First-principles data

With PET-OMAD-S (machine-learned potential), we obtain for WPd4 (#87) a bulk modulus K of 234 GPa.
With r²SCAN, we obtain for MgHfZr (#11) (superlattice with 2/2 periodicity) an average volume per atom of 23.0 Å³/atom.
Calculations on U2BiSbTe2 (P-4m2) (1 + 1 superlattice) with r²SCAN yield a formation energy of -0.90 eV/atom.
With r2SCAN-L, we obtain for A15 Nb3Sn (Pm-3n) an average DOS within approximately ±0.4 eV of the Fermi level of 1.190 states/eV per atom.
With HSE, we obtain for Au2MnRhS4 (#3) (superlattice with 1/1 periodicity) (remark: doubtful: the cell isn't fully relaxed) an average volume per atom of 18.2 Å³/atom.
With HSE, we obtain for Ta3Au (#123) a calculated VBM–CBM gap of 0.00 eV. When Ta3Au (A15, Pm-3n) is measured, the band gap is 0 eV (a metal, no gap).
Calculations on V2Rh (#12) with HISS yield an average DOS within approximately ±0.4 eV of the Fermi level of 0.531 states/eV per atom.
Calculations on CrMoB3 (#12) (superlattice with 2/2 periodicity) with MACE-MPA-0 (machine-learned potential) yield a formation energy of -0.40 eV/atom.
With r²SCAN, we obtain for CdZn2BiSb (P-3m1) (2 + 2 superlattice) an average volume per atom of 25.1 Å³/atom.
Calculations on Cu4SnGeS2Te4 (#31) (superlattice with 2/2 periodicity) with r²SCAN yield a calculated density of 5.718 g/cm^3, an average nearest-neighbour interatomic distance of 2.405 Å, a lattice constant a of 4.218 Å, a cell parameter along the b axis of 24.84 Å, a c-axis lattice parameter of 5.655 Å and a Ge–neighbour distance averaged over the 4 closest atoms of 2.535 Å.
With optB88-vdW, we obtain for manganese tungsten oxide (#13) (remark: not the ground state) a total magnetic moment per atom of 0.83 μB per atom.
Calculations on a 2D form of Mn2Ga2Se5 (double layer, interlayer rotation 180°, Se over a subsurface Se site) with HSE yield a total magnetic moment per atom of 1.11 μB per atom.
With vdW-DF2, we obtain for SrLaCuSTe2 (Cmcm) a calculated VBM–CBM gap of 0.86 eV.
With MS-B86bl, we obtain for MgYCuAs2 (P3m1) an average volume per atom of 20.9 Å³/atom.
With r²SCAN, we obtain for MnFe2Ge (#123) a total magnetic moment per atom of 1.85 μB per atom. Experimentally, MnFe2Ge (alloy, P63/mmc) has a saturation moment per atom of 1.275 μB (10 K, SQUID magnetometry up to 5 T).
Calculations on Au4CuIn (Cmmm) with mBEEF (remark: doubtful: it includes the strain energy of another functional's geometry) yield a formation energy of -0.10 eV/atom.